First-principles data

According to DFT-r2SCAN, GaAl₂V₃O₁₂ (201) in C2 has a surface formation energy of 0.91 J m-2.

At the DFT-r2SCAN level, CoNiB (311) in Fmmm shows a workfunction of 5.03 eV.

According to DFT-r2SCAN, CaSn(CO3)2 in P21 has a formation energy of -1.88 eV per atom.

At the r2SCAN+rVV10 level, La₂AlWN₅ in Ima2 shows a formation energy of -1.40 eV per atom.

At the DFT-r2SCAN level, MgHfZn₂ in P3 (remark: the magnetic order is undecided) shows a net magnetization of 0.22 Bohr magnetons per atom.

At the a Pourbaix diagram (r2SCAN, with tabulated energies of ions and oxides) level, Cu₂ScO₄ in I4₁/a (pH: 7) shows a thermodynamic driving force for aqueous decomposition at pH 7 and a potential of 1.23 V of 0.02 eV per atom, a fraction of non-O, non-H atoms dissolved or released as gas at pH 7 and 1.23 V of 0.00 % and a PBR based on oxygen-containing solid products (pH 7, 1.23 V) of 1.0.

At the DFT-PBEsol level, Mg₆Co₅Zn in Imma shows a net magnetization of 0.37 Bohr magnetons per atom.

According to DFT-r2SCAN, TcMn2B in Cmcm has a net magnetization of 0.00 Bohr magnetons per atom.

According to DFT-r2SCAN, ThRu₃B₂ in P6/mmm has a cell volume per atom of 13.5 Å³/atom. Measurements on it find a volume of 13.54 Å³/atom (diffraction).

According to r2SCAN+rVV10, BiCuO₂ in R3̄m has a shear modulus of elasticity of 19 GPa and a Young's modulus of 54 GPa.

At the r2SCAN+rVV10 level, Ca₃ScAlSb₄ in Pnma shows a net magnetization of 0.00 Bohr magnetons per atom.

According to DFT-r2SCAN, Sc2GaN3 in P63/mmc has a net magnetization of 0.00 Bohr magnetons per atom.

At the DFT-r2SCAN level, PdGa₂O₃ in P2₁/m shows a formation energy of -1.68 eV per atom.

At the DFT-r2SCAN level, YTi3Mo2Fe12 in P-62m shows a computed energy gap of 0.00 eV.

At the r2SCAN+rVV10 level, WP₂Se₇ in P1 shows a mass density of 4.99 g/cm³, an E_hull (compound itself excluded from the hull) of 41 meV atom⁻¹ and an energy of cohesion of 3.62 eV per atom.

At the a test of r2SCAN+rVV10's magnetic order (no splitting calculated) level, ReTe2Cl12 in P-1 shows a mean AM spin splitting at the HSE06 level of 0.000 eV.

According to DFT-r2SCAN, Lu₂ZnO₄ in Cmc2₁ has a cell volume per atom of 11.9 Å³/atom.

At the DFT-r2SCAN level, RbNaCoMnSe₃ in P1̄ shows a net magnetization of 0.00 Bohr magnetons per atom.

At the r2SCAN+rVV10 level, Mo₃CoP₄ in Pmn2₁ shows a cell volume per atom of 13.6 Å³/atom.

According to DFT-r2SCAN, TaVWCrAgAl in Amm2 has a mass density of 10.66 g/cm³, an E_hull (compound itself excluded from the hull) of 106 meV atom⁻¹, an energy of cohesion of 5.15 eV per atom and a N(EF) of 0.50 per eV per atom.

According to r2SCAN+rVV10, C₅H₅N₃S₃ (111̄) in C2/c has a surface formation energy of 0.23 J m-2.

According to DFT-r2SCAN, GaGe₃N₅ in P6₃/mmc has a computed smallest direct band-gap energy Eg,dir of 0.93 eV.

According to r2SCAN+rVV10, Fe2ScSbS5 in C2/m has a computed energy gap of 0.41 eV.

According to r2SCAN+U, NaMn2O4 in Pnma has a net magnetization of 1.00 Bohr magnetons per atom.

At the r2SCAN+rVV10 level, ScAs₃Se₆ in Cm shows a mass density of 5.06 g/cm³, an E_hull (compound itself excluded from the hull) of 13 meV atom⁻¹ and an energy of cohesion of 3.54 eV per atom.

At the DFT-r2SCAN level, Hf₄Fe₄Ge₃Si₄ in I4/mmm shows a cell volume per atom of 14.5 Å³/atom.

According to DFT-r2SCAN, In₂NbO₃ in P2₁/c has a cell volume per atom of 16.6 Å³/atom.

At the r2SCAN+rVV10 level, YInTe₃ in Cm shows a mass density of 5.52 g/cm³ and an energy of cohesion of 3.91 eV per atom.

At the DFT-r2SCAN level, Nb₅Fe₄Pd in C2/m shows a bulk elastic modulus of 179 GPa.

At the DFT-r2SCAN level, Ra₂RhO₅ in Pnma shows a shear modulus of elasticity of 42 GPa and a Young's modulus of 107 GPa.

According to a photovoltaic cell's simulation (drift-diffusion, with HSE06's gap and AMSET on r2SCAN's bands), Bi3SbTe6 in P21/m has an optical-to-electrical conversion efficiency under 520 nm laser irradiation of 2.9 %, a PV cell fill factor under monochromatic laser light at 520 nm of 48 %, a short-circuit responsivity under a 520 nm laser of 418 mA/W and an open-circuit voltage (VOC) at a laser wavelength of 520 nm of 0.15 V.

At the DFT-r2SCAN level, MgVCrCuZnSn in C2/m shows a formation energy of -0.09 eV per atom.